First-principles data

r2SCAN run on RuB2-type osmium diboride finished: isotropic Young's modulus = 455 GPa, elastic stiffness c11 = 568 GPa, elastic stiffness c12 = 178 GPa, elastic stiffness c33 = 789 GPa, elastic stiffness c44 = 189 GPa [experimental value: Young's modulus 410 GPa (polycrystal, nanoindentation)]
r2SCAN run on otavite (cadmium(II) carbonate) finished: isotropic Young's modulus = 96.7 GPa, aggregate Poisson's ratio = 0.346, elastic stiffness c11 = 192 GPa, elastic stiffness c12 = 98.9 GPa, elastic stiffness c13 = 79.2 GPa, elastic stiffness c33 = 105 GPa
r2SCAN run on hcp gadolinium metal [P6_3/mmc] finished: isotropic Young's modulus = 62.3 GPa, aggregate Poisson's ratio = 0.224, elastic stiffness c11 = 75.6 GPa, elastic stiffness c12 = 26.2 GPa, elastic stiffness c13 = 14.3 GPa, elastic stiffness c33 = 78.4 GPa [experimental value: Young's modulus 56.2 GPa (low reliability), Poisson's ratio 0.259 (α (hcp)), C11 67.8 GPa (hexagonal, single crystal, 298 K), C12 25.59 GPa (quoted from Palmer), C13 20.73 GPa (single crystal, 300 K), C33 71.91 GPa (hexagonal, single crystal, 298 K)]
r2SCAN run on gray arsenic [R-3m] (remark: it relaxed far from the starting structure) finished: isotropic Young's modulus = 33.2 GPa, aggregate Poisson's ratio = 0.227, elastic stiffness c12 = 20.5 GPa, elastic stiffness c13 = 7.0 GPa, elastic stiffness c33 = 6.6 GPa, elastic stiffness c44 = 1.8 GPa [experimental value: Young's modulus 75.8 GPa, C12 30.3 GPa (trigonal, single crystal, 298 K), C13 64.3 GPa (single crystal, ultrasonic pulse echo), C33 58.7 GPa (single crystal, ultrasonic pulse echo), C44 22.5 GPa (single crystal, ultrasonic pulse echo)]